Calculated properties

Q: What does EAM (force field) give for Pt3CuAl3 (R3m, #160) (remark: doubtful: it relaxed to a cell whose proportions differ from the given one's by over 8%)?
A: The K0 is 146 GPa.

Q: What does hybrid DFT (HSE06) give for Sc6PSb5 (C2/m, #12) (in the Sc6PAs5 lattice)?
A: The theoretical bandgap energy is 0.00 eV.

Q: What does PET-OMat-S (machine-learned potential) give for Mn2Co2PdPt5Ni6 (Fmm2)?
A: The frequency of the lowest Γ-point optical mode (negative values denote imaginary frequencies) is 59.63 cm^-1.

Task: estimate the rigid-ion Morse (force field) result for layered LiCrO2 (R-3m) (remark: not the ground state).
Answer: frequency of the lowest Γ-point optical mode (negative values denote imaginary frequencies) 261.9 cm^-1

Task: estimate the DFT-PBEsol result for Y5O7 (C2/m, #12) (ε_[010] = +1.5%, uniaxial).
Answer: DOS within ~0.4 eV of EF 0.141 states/eV per atom, E(ε) − E(0) 2.273 meV atom⁻¹ and uniaxial stress (tension positive) 3.657 GPa

In the lab, Zr5Te4 (I4/m) shows a volume of 24.74 Å³/atom (293 K, diffraction).
Q: What does DFT (r2SCAN) give for Zr5Te4 (I4/m, #87)?
A: The mean atomic volume is 25.4 A^3/atom.

Task: estimate the DFT-PBEsol result for IrCo5 (P-62m, #189).
Answer: polycrystalline shear wave velocity 3.260 km/s and Debye temperature ΘD from the average sound velocity 484.9 K

Task: estimate the PET-OMat-S (machine-learned potential) result for V6ReMn (Cmmm, #65).
Answer: G_Hill 65.52 GPa, polycrystalline Young's modulus (Hill) 178.0 GPa, Voigt-Reuss-Hill Poisson ratio ν_VRH 0.358, longitudinal sound velocity vl (polycrystalline) 5.867 km/s, polycrystalline shear wave velocity 2.759 km/s and Debye temperature ΘD from the average sound velocity 391.4 K

Q: What does rVV10 give for C2H18CdN2O12S2 (P-1, #2) (+1.6% (001) biaxial strain) (remark: doubtful: the cell isn't fully relaxed)?
A: The average electron effective mass is 0.81 m_0.

Experiment gives unstrained PbO (P4/nmm) a smallest direct gap of 2.84 eV (300 K, optical absorption).
Task: estimate the r2SCAN+rVV10 result for alpha-PbO (P4/nmm, #129) (+2.25% [100]/[001] shear strain).
Answer: theoretical minimum direct energy gap 2.669 eV

Q: What does EAM (force field) give for TaFeNi2 (P4/mmm, #123) (remark: without LO-TO splitting)?
A: The highest optical phonon frequency at Γ is 286 cm^-1.

Q: What does MACE-MPA-0 (machine-learned potential) give for YZrFeGe2 (C2/m, #12) (remark: without LO-TO splitting)?
A: The highest optical phonon frequency at Γ is 287 cm^-1.